Simulation summary

Crystal	Space group	System	observed	Method	Result
chalcopyrite AIS	-	(211)-oriented surface	-	r2SCAN	surface energy 0.55 J m-2
intermetallic Hf2CuGa3	P3m1	-	-	Meep, on r²SCAN	polarization extinction ratio (PER) of the wire grid at 365 nm 40.0 dB; WGP transmittance at 365 nm 63 %
cesium indium hydride Cs2InH5	P4/mmm	-	-	r²SCAN+rVV10	mean atomic volume 21.5 Å³/atom
magnesium cadmium zinc selenide Mg2CdZn2Se5	C2	temperature: 300	-	r2SCAN	LTC in the direction of easiest heat flow at room temperature from the phonon Boltzmann equation at the r2SCAN level 7.15 W/m·K; average lattice thermal conductivity κL at room temperature without isotope scattering (Boltzmann transport equation, r2SCAN) 7.08 W/m·K; r2SCAN BTE 4ph share of heat-carrying phonon scattering at room temperature 13.3 %; Λ50 at room temperature (phonon BTE, r2SCAN) 163.1 nm; aa component of the lattice thermal conductivity tensor at room temperature (BTE with r2SCAN force constants) 7.15 W/m·K; lattice thermal conductivity along the b axis at room temperature (BTE, r2SCAN) 6.68 W/m·K
In3GaSb4	I-42m	(110) surface	-	r²SCAN+rVV10	surface energy 0.58 J m-2
lutetium zirconium oxide Lu2ZrO5	Cmcm	(023)-oriented surface	-	r2SCAN	surface energy 1.19 J m-2
bismuth molybdenum oxide Bi2MoO6	Cmce	-	Bi2MoO6 (gamma, Pca21): highest zone-centre phonon = 853 cm⁻¹ (powder, Raman)	r2SCAN	maximum zone-center phonon frequency without the nonanalytic correction 921 cm^-1
copper iron iodide Cu2FeI4	I-42m	-	-	r²SCAN+rVV10	magnetic moment 0.00 μB/atom
Zn2MoO4(SO3)	P21	-	-	HSE06	mean atomic volume 16.0 Å³/atom
Ag2ZnGeTe4	I-4	-	-	HSE06, with r²SCAN's spin-orbit correction	theoretical photodiode band gap 0.74 eV
intermetallic Li6MgPb2	P-3m1	-	-	r2SCAN	rigidity modulus 21 GPa; E-modulus 50 GPa
Ge2Se3	P-3m1	-	-	PBEsol	electron-phonon-coupling-weighted log-average phonon energy 10.7 meV; intrinsic London penetration depth 58 nm; clean-limit coherence length 148 nm; superconducting gap variation over the Fermi surface 44 %; twice the first moment of the Eliashberg function α²F(ω) 125 meV²
CaFeO4 (calcium ferrate(VI))	P2/c	-	-	r2SCAN	mean atomic volume 11.5 Å³/atom
double perovskite La2MgGeO6	-	-	-	r²SCAN+rVV10	mean atomic volume 11.6 Å³/atom
Ba3In2O6	I4/mmm	temperature: 300, grain: 20, mass of: In, mass: 45.0	-	Boltzmann equation in r²SCAN, with In's mass set to 45	average lattice thermal conductivity at room temperature (BTE, r2SCAN) with the atomic mass of one element changed 2.74 W/m·K; largest principal value of the r2SCAN BTE lattice thermal conductivity tensor at room temperature with the mass of one element artificially altered 3.23 W/m·K; lattice thermal conductivity along the least conductive direction at room temperature (BTE, r2SCAN, one element's atomic mass modified) 1.76 W/m·K; κL,max/κL,min at room temperature (r²SCAN, BTE, mass of one element modified) 1.83; isotopically pure average lattice thermal conductivity at room temperature (r2SCAN, BTE, one element's mass changed) 2.75 W/m·K; r²SCAN BTE mode-averaged phonon linewidth normalized by frequency at room temperature with mass substitution on one element 5.27 %
intermetallic TiTa6Mo5	Cmmm	-	-	Eliashberg theory (on r²SCAN's linear response, with PBEsol's spin-orbit correction)	clean-limit coherence length 209.2 nm; electron–phonon coupling constant times mean square phonon energy (r2SCAN, including any spin–orbit correction) 210 meV²; r2SCAN logarithmically averaged phonon energy ħω_log, with the spin-orbit coupling correction if any 16.3 meV
GeSiSe3	C2/m	-	-	r²SCAN+rVV10	rigidity modulus 16 GPa; E-modulus 40 GPa
As2S5	Fdd2	-	-	strained cells' stresses (r²SCAN+rVV10)	P-wave modulus (AMSET input) 21 GPa
barium calcium bromide BaCaBr4	P2/c	-	-	r²SCAN+rVV10	rigidity modulus 11 GPa; E-modulus 28 GPa
AgHg2AlS4	I-42m	-	-	an optimally tuned hybrid with spin-orbit coupling	theoretical band gap Eg 1.91 eV
BeTe (beryllium telluride)	F-43m	-	-	r²SCANh	ΔHf -0.50 eV per atom
intermetallic ScAg5	P-62m	-	-	r2SCAN	mean atomic volume 17.9 Å³/atom
barium oxide BaO3	P-421m	carriers: electrons	-	PBEsol, with HSE06's band energies	μn from full matrix elements, maximum over axes 13 cm² V⁻¹ s⁻¹; basal-plane electron mobility (tetragonal, trigonal or hexagonal crystal) 13 cm² V⁻¹ s⁻¹; electron mobility along the c axis of a tetragonal, trigonal or hexagonal crystal 6 cm² V⁻¹ s⁻¹; weighted electron mobility μ(m*_DOS/me)^(3/2) 20 cm² V⁻¹ s⁻¹; electron transport relaxation time τe 5 fs; absolute value of the Seebeck coefficient S at n = 10¹⁸ cm⁻³ (n-type, same model) 500 μV K⁻¹
brownmillerite dicalcium aluminate	-	-	-	r2SCAN	electronic contribution to the dielectric constant from r2SCAN 3.21
intermetallic Ca4RhIn	P-1	(100)-oriented surface	-	r2SCAN	surface energy 0.65 J m-2
intermetallic GdTl3	Pm-3m	-	-	r2SCAN	rigidity modulus 20 GPa; E-modulus 54 GPa
Mg7SiN6	Ibam	-	-	strained cells' stresses (r²SCAN)	P-wave modulus (AMSET input) 250 GPa
intermetallic Ni3RhGa4	R3	(3-1-21)-oriented surface, no spin	-	PBEsol	surface energy 1.65 J m-2
rubidium silver hafnium telluride RbAgHfTe3	P21/m	-	-	G0W0 with spin-orbit coupling	theoretical band gap Eg 0.91 eV
strontium lanthanum oxide SrLa2O4	Cmce	-	-	r²SCAN with the gap of HSE06, with independent particles	k_film(193 nm) 0.70; n (film, λ = 193 nm) 2.76
silver platinum fluoride AgPtF6	P-1	-	-	r2SCAN	ΔHf -1.48 eV per atom
intermetallic MgPdBi2	P4/nmm	-	-	r²SCAN, with independent particles	k_film(193 nm) 1.99; n (film, λ = 193 nm) 0.90; film thickness required to reach an optical density of 3 at 193 nm 57 nm